First-principles data

tetragonal ThNi2B2C [I4/mmm, #139] was studied in DFT-r2SCAN, where its formation energy equals -0.5 eV/atom. Within GW (G₀W₀@r2SCAN), IrSi3P3 [Cm] (start: r²SCAN) is found to have a calculated band gap of 1.9 eV. Measurements on it find a smallest direct gap of 1.8 eV (powder, diffuse reflectance). hexagonal LaRu3Ga2 [P6/mmm, #191] (treated as non-magnetic) was studied in DFT-r2SCAN, where its density equals 9.19 g/cm³, its cohesive energy equals 5.09 eV/atom and its states at Fermi level equals 1.282 per eV per atom. hexagonal Sc2Pt3Ge [P63/mmc, #194] was studied in DFT-r2SCAN, where its formation energy equals -1.1 eV/atom. Within DFT-HSE06, BaTiO3 [I-43m] is found to have a calculated band gap of 3.7 eV. In the lab, BaTiO3 (tetragonal, P4mm) shows a band gap of 3.3 eV. CsHg2GaS4 [I-42m] was studied in DFT-HSE06, where its calculated band gap equals 0.4 eV. Within DFT-r2SCAN, trigonal CsInSn2S6 [P-31m, #162] is found to have a calculated band gap of 2.0 eV. As measured, CsInSn2S6 (layered SnS2-derived, trigonal, R-3m) has a band gap of 2.47 eV (powder, 300 K, UV-Vis diffuse reflectance). Within DFT-r2SCAN, tetragonal NaZn2InTe4 [I-42m, #121] is found to have a net magnetic moment of 0.0 μB/atom. tetragonal Hf4WOsSb2 [I4/mcm, #140] (treated as non-magnetic) was studied in DFT-PBE, where its density equals 13.59 g/cm³, its cohesive energy equals 6.30 eV/atom and its states at Fermi level equals 0.90 per eV per atom. RbBaAlF6 [P3m1] was studied in DD-r2SCANH with spin-orbit coupling, where its excess of the least direct gap over the band gap by DD-r2SCANH equals 0.00 eV. Within r2SCAN+rVV10, MnZnP [P4/nmm] is found to have a density of 5.98 g/cm³, a cohesive energy of 3.22 eV/atom and a states at Fermi level of 0.317 per eV per atom. La4NiPtSb4 [P21/m] was studied in DFT-r2SCAN, where its net magnetic moment equals 0.0 μB/atom. orthorhombic lutetium oxide chloride [Pmmn, #59] was studied in optB86b-vdW, where its formation energy equals -3.2 eV/atom. Experiment gives LuOCl (phase not stated) a formation enthalpy of -227 kcal/mol (298 K). triclinic Co3F7 [P-1, #2] was studied in r2SCAN+U, where its calculated band gap equals 1.0 eV. Within DFT-PBE, orthorhombic MgSn2 [Immm, #71] is found to have a volume of 26 Å³/atom. tetragonal EuAlO2F [P4/mmm, #123] was studied in DFT-r2SCAN, where its formation energy equals -3.4 eV/atom. monoclinic Cs4Fe3I5O24 [P2/m, #10] was studied in r2SCAN+U, where its calculated band gap equals 0.0 eV. tetragonal Eu2CuBe3Ge4 [P-4m2, #115] was studied in DFT-PBE, where its density equals 6.76 g/cm³, its energy above competing phases equals 28 meV/atom, its cohesive energy equals 3.71 eV/atom and its states at Fermi level equals 0.27 per eV per atom. Within DFT-r2SCAN, tetragonal Li4UO5 [I4/m, #87] (treated as non-magnetic) is found to have a shear modulus of 55 GPa and a Young's modulus of 137 GPa. rhombohedral Tl3OI [R-3, #148] was studied in r2SCAN+rVV10, where its volume equals 30 Å³/atom. Within DFT-r2SCAN, Nb6Co4Al3 [C2/m] is found to have a volume of 15 Å³/atom. Within r2SCAN0, cubic calcium fluorotitanate [Fm-3m, #225] is found to have a calculated least direct gap of 8.42 eV and a density of 2.43 g/cm³. Within DFT-r2SCAN, tetragonal cesium tetrafluoroaurate(III) [I4/mcm, #140] is found to have a density of 5.20 g/cm³, an energy above competing phases of 13 meV/atom and a cohesive energy of 3.22 eV/atom. Within r2SCAN+U+rVV10, orthorhombic ZnMnWBr7 [C2221, #20] is found to have a density of 4.94 g/cm³. Within DFT-r2SCAN, tetragonal LiYScIr [P4/nmm, #129] is found to have a formation energy of -0.6 eV/atom. Within DFT-r2SCAN, Cs2Mn2PN [P4mm] is found to have a net magnetic moment of 0.0 μB/atom. Within DFT-PBE, Rb2SnO3 [Cmc21] is found to have a volume of 20 Å³/atom. LaTaN3 [Pmmm] was studied in DFT-r2SCAN, where its volume equals 14 Å³/atom. cubic TlBa2NbO6 [Fm-3m, #225] (start: r²SCAN) was studied in GW (G₀W₀@r2SCAN), where its calculated band gap equals 3.9 eV. rhombohedral GeSiP2 [R3m, #160] (gap: HSE06, wavelength: 589, thickness: 500) was studied in r2SCAN with independent particles and HSE06's gap, at 589 nm, where its refractive index at 589 nm equals 3.26 and its birefringence at 589 nm equals 0.296. rhombohedral dysprosium oxide chloride [R-3m, #166] was studied in r2SCAN+rVV10, where its volume equals 19 Å³/atom. Within DFT-PBE, tetragonal TiCrFe4Si2 [I41/amd, #141] is found to have a net magnetic moment of 0.0 μB/atom.